Calculated properties

crystal, symmetry, system, theory, remark, V/N [Å3/atom], expt.
Na3WO3F3, #146, +2.4% [0001] uniaxial strain, PBEsol, -, 13.5, -
ZrNbSe4, #10, -, vdW-DF-cx, -, 22.8, -
Ca2Cu2PAs, #187, -, BLYP, -, 20.5, -
Mo, #191, -, EAM (force field), doubtful: it relaxed to a cell whose proportions differ from the given one's by over 8%, 16.9, Mo (Im-3m): volume = 15.57 Å³/atom (diffraction)